1. hexagonal diamond silicon, +3.6% biaxial strain in the (0001) plane, other dimensions held: DFT-LDA computed VBM–CBM gap 0.3 eV; vs lab value: unstrained Si (4-layer polytype, P63/mmc): band gap = 1.2 eV (optical transmission)
2. cubic PdCoNi2 (F-43m, no. 216): r2SCAN meta-GGA magnetic moment 0.9 μB/atom
3. tetragonal BaCd2PAs (P4mm, no. 99): WC harmonic average of the effective mass of holes over crystal directions 0.331 m_0
4. rhombohedral Fe2PI (R-3m, no. 166): MACE-MPA-0 (machine-learned potential) ΔEf 0.0 eV per atom
5. orthorhombic ordered FeGe1.5Si0.5 (Fmm2, no. 42), +4.5% shear strain between [001] and [010]: DFT (PBE) density of states within about 0.4 eV of the Fermi energy 0.424 states/eV per atom, largest atomic spin magnetic moment 1.318 μB
6. hexagonal HfSiC2 (P63mc, no. 186): DFT (PBEsol) (remark: doubtful) average high-frequency dielectric constant 12.88
7. cubic Fe3Al (triiron aluminide) (Fm-3m, no. 225): r2SCAN meta-GGA density of states within about 0.2 eV of the Fermi energy 0.953 states/eV per atom, average vF 3.033 10⁵ m/s, near-EF spin polarization -64.81 %, largest atomic spin magnetic moment 2.606 μB; vs lab value: ordered moment = 1.46 μB (D03, for Fe, 298 K, A site, neutron diffraction)
8. rhombohedral Ti2TaWCo8 (R3m, no. 160), +2% biaxial strain in the (0001) plane, other dimensions held: DFT (PBE) (remark: doubtful) E(ε) − E(0) 14.77 meV per atom
9. orthorhombic AsGaS2Te (Imm2, no. 44): DFT (PBEsol) atomic volume 26 Å3/atom
10. tetragonal BaZrO2Cl2 (P4mm, no. 99), at 4 GPa: DFT (PBEsol) CBM effective mass 0.68 m_0
11. cubic BaTiO3 (Pm-3m), +0.75% biaxial strain in the (001) plane: PET-MAD-S 1.6 (machine-learned potential) E(ε) − E(0) 1.446 meV per atom, mean biaxial stress (tension positive) 2.396 GPa
12. trigonal NbSi7C8 (P3m1, no. 156): DFT (PBE) (remark: doubtful) density of states within about 0.4 eV of the Fermi energy 0.174 states/eV per atom
13. trigonal ordered W0.25Mo0.75SSe (P3m1, no. 156), +1% biaxial strain in the (0001) plane: GFN1-xTB (tight binding) (remark: doubtful: it relaxed to a cell whose proportions differ from the given one's by over 8%) atomic volume 19 Å3/atom
14. η2-AlCu, +0.8% biaxial strain in the (100) plane: PET-OMat-S (machine-learned potential) E(ε) − E(0) 1.168 meV per atom, mean biaxial stress (tension positive) 1.671 GPa
15. WSeTe, sheet: r2SCAN meta-GGA workfunction 4.7 eV
16. tetragonal K2SnBr6 (P4/mnc), +2.4% biaxial strain in the (001) plane, other dimensions held: DFT (PBE) computed VBM–CBM gap 1.6 eV